crystal	space group	case	measured	functional	remark	result
tetragonal AgCsCl2	-	neutral silver vacancy, 32 atoms/cell	AgCsCl2 (Cmcm): optical gap = 4.38 eV (powder, indirect, microcrystals grown with NaCl additive (Na/Ag = 0.5), Tauc plot)	r2SCAN0	-	theoretical largest energy gap near the Fermi level 3.293 eV; maximum local spin moment 0.095 μ_B
orthorhombic Cd2OS	Cmc21, No. 36	-	-	SCAN+rVV10	-	theoretical largest energy gap near the Fermi level 0.366 eV; theoretical E_gap (HOMO-LUMO) 0.366 eV
tetragonal Ag2SrBaTe2F2	P4mm, No. 99	sulfur-for-tellurium substitution (site 2 of 2), substituted fraction x = 1/8	-	HSE	-	theoretical largest energy gap near the Fermi level 2.181 eV; theoretical E_gap (HOMO-LUMO) 2.181 eV
CoAgCl3	-	neutral chlorine vacancy (site 1 of 3) in a sheet, 20 atoms/cell	-	HSE	not the ground state; doubtful: the run may have ended in a false, metastable or unconverged electronic or spin state	theoretical largest energy gap near the Fermi level 2.176 eV; theoretical E_gap (HOMO-LUMO) 2.176 eV
Cs2BaI4	C2/m	neutral Cs vacancy, 28-atom cell	-	HSE	-	theoretical largest energy gap near the Fermi level 4.055 eV; maximum local spin moment 0.123 μ_B
monoclinic InTlNa2S4	P2/m, No. 10	cadmium-for-thallium substitution, substituted fraction x = 1/4	-	r2SCAN+D3(BJ)	-	theoretical largest energy gap near the Fermi level 1.113 eV; theoretical E_gap (HOMO-LUMO) 0.000 eV
trigonal Lu2Y2La2O9	P-3m1, No. 164	hafnium-for-yttrium substitution, substituted fraction x = 1/6	-	SCAN+rVV10	-	theoretical largest energy gap near the Fermi level 3.130 eV; theoretical E_gap (HOMO-LUMO) 0.727 eV
monoclinic Al2Cu2SSe3	C2, No. 5	antimony-for-selenium substitution (site 2 of 2), substituted fraction x = 1/18	-	HSE	-	theoretical largest energy gap near the Fermi level 1.254 eV; theoretical E_gap (HOMO-LUMO) 0.877 eV; net magnetic moment of the simulation cell (spin only) 1 μ_B; maximum local spin moment 0.231 μ_B
triclinic Rb2As2SSe3	P1, No. 1	germanium-for-arsenic substitution (site 1 of 2), substituted fraction x = 1/8	-	HSE	-	theoretical largest energy gap near the Fermi level 1.125 eV; theoretical E_gap (HOMO-LUMO) 1.125 eV; net magnetic moment of the simulation cell (spin only) 1 μ_B; maximum local spin moment 0.189 μ_B
monoclinic Cd4Mg3S6Se	Cm, No. 8	bismuth-for-sulfur substitution (site 2 of 6), substituted fraction x = 1/12	-	HLE17	-	theoretical largest energy gap near the Fermi level 0.783 eV; theoretical E_gap (HOMO-LUMO) 0.783 eV
wolframite-type ScNbO4	P2/c	Te substituting for Nb, 1 in 4	undoped ScNbO4 (monoclinic wolframite-type, P2/c): band gap = 4.8 eV (powder, UV-vis diffuse reflectance)	DFT-LDA	-	theoretical largest energy gap near the Fermi level 2.062 eV; theoretical E_gap (HOMO-LUMO) 0.000 eV
tetragonal Zr3GeO8	I-42m, No. 121	neutral oxygen interstitial, 24 atoms/cell	-	r2SCAN+D3(BJ)	-	theoretical largest energy gap near the Fermi level 4.414 eV; theoretical E_gap (HOMO-LUMO) 4.414 eV